First-principles data

Compound, Space group, System, Method, Calculated direct band gap [eV], expt.
SnGe3O8, C2, on the lattice of SnSi3O8, WC, 2.787, -
Ca2OF2, #65, in the Sr2OF2 lattice, HSE06@PBE, 4.794, -
NaMnAs, #129, under biaxial strain of -1.2% in the (110) plane, PBE, 0.429, -
W2MoO9, #65, -, HSE06@PBE, 2.604, -
Ga4AlAs5, #44, "ε_[100] = -0.75%, uniaxial", revPBE+D3(BJ), 0.751, "Al0.2Ga0.8As (alloy, F-43m): band gap 1.76 eV (film, low temperature, -400 mV bias, photocurrent onset)"
KYS2, #166, in the KBiS2 lattice, HSE06@PBE, 4.222, -
Li2SbNbO6, R3, -, HSEsol, 4.745, -
wurtzite BP, P63mc, "+2% biaxial strain in the (0001) plane, other dimensions held", PBE, 2.627, "BP (F-43m): smallest direct gap 4.25 eV (film, photo- and electroreflectance)"
zinc-blende beryllium selenide, #216, -, HSE06, 5.551, "smallest direct gap 5.5 eV (zincblende, direct gap at zone centre)"
Y2HfGeO7, #8, "+1.6% strain along [010], no Poisson relaxation", PBE, 4.456, -
niobium pentoxide, #59, in the V2O5 lattice, HSE06, 3.869, "unstrained Nb2O5 (orthorhombic, Pbam): band gap 3.5 eV"
Sc2SeTe2, -, "two-dimensional (2D) nanosheet, uniaxially strained in-plane by +1%, normal to a shortest lattice vector", HSE06, 1.993, -
CsRbCd2F6, #225, "+2% strain along [111], no Poisson relaxation", PW91, 3.227, -
hafnium trisulfide, -, "two-dimensional (2D) nanosheet, under an in-plane biaxial strain of +0.8%", r2SCAN, 1.543, -
Ge4Se3Te, #6, under biaxial strain of -1.2% in the (001) plane, LDA, 0.727, -
wurtzite gallium nitride, #186, "+3.6% (0001) biaxial strain, out-of-plane dimension fixed", r2SCAN, 1.761, "unstrained GaN (wurtzite, P63mc): band gap 3.3 eV"